Within r²SCAN, Ga7N2P4As (space group R3m) is found to have a lattice constant a of 3.703 angstrom, a c of 63.57 angstrom, a ρ of 4.718 g/cm3 and an average nearest-neighbor distance ⟨dNN⟩ of 2.195 angstrom.
CrB-type CaSi (-2% uniaxial strain along [100]) was studied in r²SCAN, where its lattice constant a equals 4.454 angstrom, its length of lattice vector b equals 10.75 angstrom, its c equals 3.918 angstrom, its ρ equals 2.414 g/cm3, its average nearest-neighbor distance ⟨dNN⟩ equals 2.753 angstrom and its minimum first-shell coordination distance d_min of Si equals 2.445 angstrom. As measured, CaSi (Cmcm) has a = 4.59, b = 10.795, c = 3.91 Å (diffraction, on the paper's own axes). As measured, unstrained CaSi (orthorhombic, Cmcm) has a density of 2.32 g/cm³.
Within GGA-PBEsol, PdSO4 (space group C2/c) is found to have a lattice constant a of 7.286 angstrom, a length of lattice vector b of 6.414 angstrom, a c of 7.584 angstrom, a ρ of 3.871 g/cm3, an average nearest-neighbor distance ⟨dNN⟩ of 1.579 angstrom and a conventional unit-cell parameter β of 101.4 degrees. Experiment gives PdSO4 (C2/c) a = 7.84, b = 5.18, c = 7.91 Å (on the paper's own axes).
Within r²SCAN, Pd2Cu2InSn (space group I4mm) is found to have a lattice constant a of 3.795 angstrom, a c of 13.83 angstrom, a ρ of 9.559 g/cm3 and an average nearest-neighbor distance ⟨dNN⟩ of 2.649 angstrom.
Within HSE06, Sr3Ga2O6 (space group I4/mmm) is found to have a lattice constant a of 3.854 angstrom, a c of 20.22 angstrom, a ρ of 5.511 g/cm3 and an average nearest-neighbor distance ⟨dNN⟩ of 2.075 angstrom.
ZrSe2I2 (space group C2/m) (-1% biaxial strain in the (001) plane) was studied in r²SCAN+D3(BJ), where its lattice constant a equals 7.224 angstrom, its length of lattice vector b equals 12.65 angstrom, its c equals 7.535 angstrom, its ρ equals 5.181 g/cm3, its average nearest-neighbor distance ⟨dNN⟩ equals 2.652 angstrom and its minimum first-shell coordination distance d_min of Zr equals 2.728 angstrom.
Within HSE06+D3, BrCl (space group Cmcm) (-0.5% biaxial strain in the (100) plane) is found to have a lattice constant a of 6.986 angstrom, a length of lattice vector b of 4.899 angstrom, a c of 7.605 angstrom, a ρ of 2.944 g/cm3, an average nearest-neighbor distance ⟨dNN⟩ of 2.371 angstrom and a minimum first-shell coordination distance d_min of Cl of 2.371 angstrom.
Y3Co2Ga (space group P4/mmm) (-1.5% biaxial strain in the (001) plane) was studied in r²SCAN, where its lattice constant a equals 3.399 angstrom, its c equals 10.61 angstrom, its ρ equals 6.157 g/cm3, its average nearest-neighbor distance ⟨dNN⟩ equals 2.942 angstrom, its minimum first-shell coordination distance d_min of Y equals 2.899 angstrom and its d_max from Y to its first coordination shell equals 3.399 angstrom.
ordered Mg0.2Zn0.8Se0.8Te0.2 (space group Cm) was studied in r²SCAN, where its lattice constant a equals 13.65 angstrom, its length of lattice vector b equals 4.113 angstrom, its c equals 10.07 angstrom, its ρ equals 4.932 g/cm3, its average nearest-neighbor distance ⟨dNN⟩ equals 2.481 angstrom and its conventional unit-cell parameter β equals 119.7 degrees.
H3F2 (space group P1) (at 4.5 GPa) was studied in r²SCAN+D3(BJ) (remark: doubtful), where its lattice constant a equals 3.412 angstrom, its c equals 6.754 angstrom, its average nearest-neighbor distance ⟨dNN⟩ equals 0.940 angstrom and its d_max from H to its first coordination shell equals 0.993 angstrom.
Pd5SnSe2 (space group I4/mmm) was studied in r²SCAN+D3(BJ), where its lattice constant a equals 3.980 angstrom, its c equals 18.01 angstrom, its ρ equals 9.418 g/cm3, its average nearest-neighbor distance ⟨dNN⟩ equals 2.575 angstrom, its minimum first-shell coordination distance d_min of Pd equals 2.497 angstrom and its d_max from Pd to its first coordination shell equals 2.814 angstrom.
Within r²SCAN, Pb3MgSe2Te2 (space group R3m) (+1% biaxial strain in the (10-10) plane) is found to have a lattice constant a of 4.352 angstrom, a c of 43.88 angstrom, a ρ of 7.263 g/cm3, an average nearest-neighbor distance ⟨dNN⟩ of 3.022 angstrom, a minimum first-shell coordination distance d_min of Se of 2.798 angstrom and a d_max from Se to its first coordination shell of 3.214 angstrom.